First-principles data

Calculations on HfSe (P6̄m2) with BEEF-vdW yield an electronic density of states near the Fermi level (within about 0.2 eV) of 0.081 states/eV per atom.

With DFT (LDA), we obtain for L12 TiPt3 (Pm-3m) (at 12 GPa) an electronic density of states near the Fermi level (within about 0.2 eV) of 0.427 states/eV per atom and a mean carrier speed at the Fermi energy of 2.722 10⁵ m/s.

Calculations on hcp In (P63/mmc) with TM yield an electronic density of states near the Fermi level (within about 0.2 eV) of 0.478 states/eV per atom and a mean carrier speed at the Fermi energy of 14.07 10⁵ m/s.

With WC, we obtain for N₄Ta₃W₃ (P4mm) an electronic density of states near the Fermi level (within about 0.2 eV) of 0.285 states/eV per atom.

Calculations on C₂FeN₂S₂ (C2/m) (+1.5% uniaxial strain along [100]) with rVV10 (remark: not the ground state) yield an electronic density of states near the Fermi level (within about 0.2 eV) of 0.394 states/eV per atom, a spin polarization near the Fermi level of -94.00 %, a highest spin magnetic moment among all atomic sites of 3.247 μB, a strain energy Es of 1.233 meV per atom and a uniaxial stress (tension positive) of 1.607 GPa. In the lab, unstrained C2FeN2S2 (C2/m) shows an ordered moment of 4.95 μB (for Fe, 10 K, neutron powder diffraction).

Calculations on Au₂Ta (I4/mmm) with PBEsol+SOC yield an electronic density of states near the Fermi level (within about 0.2 eV) of 0.761 states/eV per atom.

Calculations on BIn₃PSb₃ (R3m) with r2SCAN+SOC yield an electronic density of states near the Fermi level (within about 0.2 eV) of 0.066 states/eV per atom.

With DFT (r2SCAN), we obtain for AuLaSeTe (R3̄m) an electronic density of states near the Fermi level (within about 0.2 eV) of 0.027 states/eV per atom.

Calculations on delafossite PdCoO2 (R-3m) (+1% uniaxial strain along [0001]) with LAK yield an electronic density of states near the Fermi level (within about 0.2 eV) of 0.129 states/eV per atom.

With DFT (LDA), we obtain for ScPdPtZn (F-43m) an electronic density of states near the Fermi level (within about 0.2 eV) of 0.494 states/eV per atom and a mean carrier speed at the Fermi energy of 6.062 10⁵ m/s.

Calculations on NiAs-type STi (-1.6% biaxial strain in the (10-10) plane) with HISS (remark: doubtful: the average over energy may be far from the value at the Fermi level itself, and can even change the other way) yield an electronic density of states near the Fermi level (within about 0.2 eV) of 0.305 states/eV per atom.

With DFT (LDA), we obtain for AsMgTe (Pmn2₁) an electronic density of states near the Fermi level (within about 0.2 eV) of 0.444 states/eV per atom.